Simulation summary

Within DFT (PBEsol), the (11-20) surface of MgCdZnO3 (space group P3m1) (8.3 Å film) is found to have an electron affinity of 4.42 eV.
Within PBE+D3(BJ), the (010) surface of monoclinic NaOH (space group P21/m) (5.1 Å film) is found to have an electron affinity of 1.75 eV.
The (11-20) surface of Li2NbBiO6 (space group R-3) (10.4 Å slab) was studied in DFT (PBEsol), where its electron affinity equals 6.20 eV.
Within DFT (PBEsol), the (11-20) surface of MgBeO2 (space group P3m1) (13.5 Å slab) is found to have an electron affinity of 1.73 eV.
The (11-20) surface of GeSi2 (space group P3m1) (3.9 Å layer with hydrogen surface passivation) was studied in DFT (PBE), where its electron affinity equals 2.89 eV.
Within DFT (PBEsol), the (11-20) surface of In4AlP5 (space group R3m) (4.1 Å slab) is found to have an electron affinity of 3.69 eV.
The (010) surface of HfSiO4 (space group Cmmm) (6.5 Å film) was studied in DFT (PBEsol), where its electron affinity equals 5.37 eV.
Within r²SCAN+D4, the (11-20) surface of 2H-silicon carbide (space group P6_3mc) (9.2 Å layer with hydrogen surface passivation) is found to have an electron affinity of 2.01 eV.
Within DFT (PBEsol), the (11-20) surface of GaAl2P3 (space group P3m1) (5.8 Å slab) is found to have an electron affinity of 5.15 eV.
The (100) surface of Zn5S4Te (space group I-4m2) (6.0 Å slab) was studied in DFT (PBE), where its electron affinity equals 3.71 eV.
Within SCAN, a 2D slab of 2H-tungsten ditelluride (space group P6_3/mmc) (1-layer) is found to have an electron affinity of 3.59 eV.
The (11-20) surface of ScInAl2N4 (space group P3m1) (6.6 Å film) was studied in hybrid DFT (HSE06), where its electron affinity equals 2.85 eV.
Within optB86b-vdW, a (11-20)-cut slab of lithium gallium telluride (slab thickness of about 11 Å, indexed in the ordered cell, Te atoms nearest the surface replaced with Se) is found to have an electron affinity of 4.66 eV.
Within HSE06@PBE, a 2D slab of Nb2SeS3Br4 (space group Cm) (3 layers thick) is found to have an electron affinity of 3.68 eV.
A sheet of tetradymite (Bi2Te2S) (space group R-3m) (1 layer) was studied in DFT (r2SCAN), where its electron affinity equals 4.43 eV.
Within HSEsol, the (110) surface of indium phosphide (12.5 Å slab) is found to have an electron affinity of 3.87 eV. Measurements on it find an electron affinity of 4.38 eV (single crystal, (110) face, photoelectric threshold minus gap).
Within r²SCAN+rVV10, the (100) surface of HInO2 (space group Pmn2_1) (6.7 Å slab) is found to have an electron affinity of 4.69 eV.
The (110) surface of half-Heusler YNiBi (space group F-43m) (13.5 Å film) was studied in DFT (PBEsol), where its electron affinity equals 3.27 eV.
The (11-20) surface of In2PSb (space group P3m1) (8.9 Å slab) was studied in DFT (PBE), where its electron affinity equals 3.96 eV.
A 2D slab of α-tin selenide (2 layers thick) was studied in HSE06@PBE, where its electron affinity equals 3.37 eV. In the lab, SnSe (orthorhombic (GeS-type, Pnma)) shows an electron affinity of 4.03 eV ((100) face, photoemission plus optical absorption).
Within hybrid DFT (HSE06), a 2D slab of BiSbTe3 (space group C2/m) (2 layers thick) is found to have an electron affinity of 4.29 eV.
The (11-20) surface of InGaAlAs3 (space group P3m1) (6.3 Å slab) was studied in DFT (LDA), where its electron affinity equals 4.80 eV.
Within DFT (PBEsol), a 2D slab of LuTlPI (space group R3m) (3 layers thick) (remark: doubtful) is found to have an electron affinity of 4.82 eV.
The (010) surface of CsInTe3 (space group P2_1/c) (6.6 Å slab) was studied in DFT (PBE), where its electron affinity equals 2.84 eV.